Computed values

Measurements on CdZn3Se4 (alloy, F-43m) find a band gap of 2.46 eV (film, 15 K, photoluminescence). DD-r2SCANH gives CdZn₃Se₄ [P4̄m2, #115] (+1.5% isotropic strain within the (110) plane) a theoretical smallest direct gap of 2.237 eV.